DFT results

Task: estimate the rev-vdW-DF2 result for orthorhombic O1 Pb1 (space group Pmn2_1, no. 31) (remark: doubtful).
Answer: lattice constant c 3.570 angstrom

Task: estimate the PBE result for Ba2RuSnO6 (space group P4/mmm) (+2% uniaxial strain along [100]).
Answer: lattice constant c 4.075 angstrom, theoretical density 6.950 g/cm^3, mean nearest-neighbour (NN) spacing 2.215 angstrom, min. O–1NN distance 2.037 angstrom, distance from oxygen to the furthest atom in its first coordination sphere 2.113 angstrom and mean ε_trans -0.447 %

Q: What does PBE give for MgZnO2 (space group P3m1) (+2% biaxial strain in the (10-10) plane)?
A: The lattice constant c is 5.312 angstrom, the theoretical density is 4.033 g/cm^3, the mean nearest-neighbour (NN) spacing is 2.006 angstrom, the min. Zn–1NN distance is 2.020 angstrom, the distance from zinc to the furthest atom in its first coordination sphere is 2.024 angstrom and the (10-10) out-of-plane strain is -1.939 %.

Q: What does PBE give for Mg2TlInH6 (space group P4/mmm) (+2.4% biaxial strain in the (100) plane)?
A: The lattice constant c is 16.48 angstrom, the theoretical density is 4.643 g/cm^3, the mean nearest-neighbour (NN) spacing is 2.181 angstrom, the min. In–1NN distance is 2.832 angstrom, the distance from indium to the furthest atom in its first coordination sphere is 2.893 angstrom and the (100) out-of-plane strain is -1.744 %.

Task: estimate the PBEsol result for tetragonal Fe2 Pd1 Ru1 (space group P4/mmm, no. 123) ((100) in-plane biaxial strain of -0.75%) (remark: not the ground state).
Answer: lattice constant c 5.840 angstrom, theoretical density 10.22 g/cm^3, mean nearest-neighbour (NN) spacing 2.543 angstrom, min. Fe–1NN distance 2.522 angstrom, distance from iron to the furthest atom in its first coordination sphere 3.071 angstrom and (100) out-of-plane strain 1.289 %

Task: estimate the r²SCAN result for tetragonal Nb2 O5 (space group I4/mmm, no. 139) (at 2 GPa) (remark: doubtful).
Answer: lattice constant c 9.512 angstrom

Task: estimate the PBE result for ZnGeO3 ilmenite ([1-100] axis strained uniaxially by -1%).
Answer: lattice constant c 14.11 angstrom, theoretical density 5.989 g/cm^3, mean nearest-neighbour (NN) spacing 1.920 angstrom, min. O–1NN distance 1.892 angstrom, distance from oxygen to the furthest atom in its first coordination sphere 2.029 angstrom and mean ε_trans 0.344 %
Experiment gives ZnGeO3 (ilmenite type, high-pressure phase, R-3) a = 4.957, c = 13.86 Å.

Q: What does PBEsol give for tetragonal Ba1 O6 Sr1 Ta2 (space group P4/mmm, no. 123) ([100] axis strained uniaxially by +0.8%)?
A: The lattice constant c is 8.088 angstrom, the theoretical density is 8.483 g/cm^3, the mean nearest-neighbour (NN) spacing is 2.186 angstrom, the min. Ta–1NN distance is 1.997 angstrom, the distance from tantalum to the furthest atom in its first coordination sphere is 2.047 angstrom and the mean ε_trans is -0.191 %.

Task: estimate the PBE result for tetragonal O9 Pb3 Ti2 Zr1 (space group P4mm, no. 99) ((100) in-plane biaxial strain of -1.2%).
Answer: lattice constant c 13.97 angstrom, theoretical density 7.410 g/cm^3, mean nearest-neighbour (NN) spacing 2.032 angstrom, min. O–1NN distance 1.743 angstrom, distance from oxygen to the furthest atom in its first coordination sphere 2.079 angstrom and (100) out-of-plane strain 0.899 %

Task: estimate the PBE result for tetragonal C1 Hf2 N1 (space group P4/mmm, no. 123) ((100) in-plane biaxial strain of +1%).
Answer: lattice constant c 4.635 angstrom, theoretical density 12.95 g/cm^3, mean nearest-neighbour (NN) spacing 2.302 angstrom, min. C–1NN distance 2.302 angstrom, distance from carbon to the furthest atom in its first coordination sphere 2.317 angstrom and (100) out-of-plane strain -0.504 %

Q: What does PBEsol give for Sr2HfTiO6 (space group P4/mmm) (+2% uniaxial strain along [100])?
A: The lattice constant c is 4.006 angstrom, the theoretical density is 6.400 g/cm^3, the mean nearest-neighbour (NN) spacing is 2.139 angstrom, the min. Ti–1NN distance is 1.955 angstrom, the distance from titanium to the furthest atom in its first coordination sphere is 2.003 angstrom and the mean ε_trans is -0.494 %.

Q: What does PBEsol give for rhombohedral Ge3 O8 Si1 (space group R-3, no. 148) ([1-100] axis strained uniaxially by -1.6%)?
A: The lattice constant c is 8.200 angstrom, the theoretical density is 6.209 g/cm^3, the mean nearest-neighbour (NN) spacing is 1.842 angstrom, the min. Ge–1NN distance is 1.868 angstrom, the distance from germanium to the furthest atom in its first coordination sphere is 1.961 angstrom and the mean ε_trans is 0.405 %.

Q: What does r²SCAN give for rhombohedral Ga1 O6 Sc3 (space group R3, no. 146) ((11-20) in-plane biaxial strain of +1.5%)?
A: The lattice constant c is 14.28 angstrom, the theoretical density is 4.366 g/cm^3, the mean nearest-neighbour (NN) spacing is 2.020 angstrom, the min. Sc–1NN distance is 2.042 angstrom, the distance from scandium to the furthest atom in its first coordination sphere is 2.241 angstrom and the (11-20) out-of-plane strain is -1.310 %.

Q: What does PBE give for tetragonal Ag6 In1 Sn1 (space group P4/mmm, no. 123) ((100) in-plane biaxial strain of +1%)?
A: The lattice constant c is 8.612 angstrom, the theoretical density is 9.487 g/cm^3, the mean nearest-neighbour (NN) spacing is 2.986 angstrom, the min. In–1NN distance is 2.984 angstrom, the distance from indium to the furthest atom in its first coordination sphere is 3.024 angstrom and the (100) out-of-plane strain is -1.641 %.

Q: What does PBEsol give for orthorhombic Cl2 Ga1 (space group Pnna, no. 52) ((001) in-plane biaxial strain of +3%) (remark: doubtful)?
A: The lattice constant c is 9.380 angstrom and the (001) out-of-plane strain is -1.222 %.
In the lab, Cl2 Ga1 (Pnna) shows a = 7.223, b = 9.721, c = 9.542 Å (diffraction, on the paper's own axes).

Task: estimate the r²SCAN result for trigonal Al10 Ta1 W1 (space group P312, no. 149) ([11-20] axis strained uniaxially by +1.2%).
Answer: lattice constant c 8.884 angstrom, theoretical density 5.638 g/cm^3, mean nearest-neighbour (NN) spacing 2.748 angstrom, min. Al–1NN distance 2.735 angstrom, distance from aluminum to the furthest atom in its first coordination sphere 2.887 angstrom and mean ε_trans -0.251 %

Task: estimate the r²SCAN result for trigonal O8 Si3 Ti1 (space group P3m1, no. 156) ((10-10) in-plane biaxial strain of +1.5%).
Answer: lattice constant c 9.090 angstrom, theoretical density 1.910 g/cm^3, mean nearest-neighbour (NN) spacing 1.631 angstrom, min. Ti–1NN distance 1.772 angstrom, distance from titanium to the furthest atom in its first coordination sphere 1.838 angstrom and (10-10) out-of-plane strain -1.621 %

Task: estimate the PBEsol result for delafossite PdCoO2 (remark: doubtful).
Answer: lattice constant c 17.63 angstrom
Experiment gives PdCoO2 (R-3m) a = 2.831, c = 17.746 Å (delafossite 3R, hexagonal setting, powder X-ray diffraction).

Task: estimate the PBE result for trigonal Co1 Fe5 Te6 (space group P-3m1, no. 164) (remark: doubtful).
Answer: lattice constant c 15.24 angstrom

Task: estimate the r²SCAN result for trigonal Cd3 Mg3 Se1 Te5 (space group P3m1, no. 156) ((10-10) in-plane biaxial strain of +1.2%).
Answer: lattice constant c 22.53 angstrom, theoretical density 4.623 g/cm^3, mean nearest-neighbour (NN) spacing 2.764 angstrom, min. Cd–1NN distance 2.733 angstrom, distance from cadmium to the furthest atom in its first coordination sphere 2.860 angstrom and (10-10) out-of-plane strain -1.206 %

Q: What does PBEsol give for ThCr2Si2-type BaCu2S2 ([100] axis strained uniaxially by -1%)?
A: The lattice constant c is 12.46 angstrom, the theoretical density is 5.997 g/cm^3, the mean nearest-neighbour (NN) spacing is 2.528 angstrom, the min. S–1NN distance is 2.358 angstrom, the distance from sulfur to the furthest atom in its first coordination sphere is 2.367 angstrom and the mean ε_trans is 0.237 %.
Experimentally, BaCu2S2 (I4/mmm) has a = 3.907, c = 12.648 Å (film, grazing-incidence X-ray diffraction).

Task: estimate the PBEsol result for α-cristobalite SiO2 (space group P4_12_12, no. 92) ((100) in-plane biaxial strain of +1%).
Answer: lattice constant c 7.107 angstrom, theoretical density 2.180 g/cm^3, mean nearest-neighbour (NN) spacing 1.619 angstrom, min. O–1NN distance 1.619 angstrom, distance from oxygen to the furthest atom in its first coordination sphere 1.620 angstrom and (100) out-of-plane strain 0.107 %
Experiment gives unstrained SiO2 (cristobalite, P41212) a density of 2.26 g/cm³ (X-ray density, phase in fly ash sintered at 1200 C, X-ray diffraction). Experiment gives unstrained SiO2 (α-cristobalite, P41212) a = 4.969, c = 6.925 Å.

Task: estimate the PBE+D3(BJ) result for trigonal I6 Pb2 Zn1 (space group P3m1, no. 156) (remark: doubtful).
Answer: lattice constant c 21.03 angstrom

Q: What does PBE give for hexagonal Li1 Mg1 (space group P-6m2, no. 187) ((10-10) in-plane biaxial strain of -0.75%)?
A: The lattice constant c is 5.028 angstrom, the theoretical density is 1.232 g/cm^3, the mean nearest-neighbour (NN) spacing is 3.080 angstrom, the min. Li–1NN distance is 3.080 angstrom, the distance from lithium to the furthest atom in its first coordination sphere is 3.120 angstrom and the (10-10) out-of-plane strain is 0.493 %.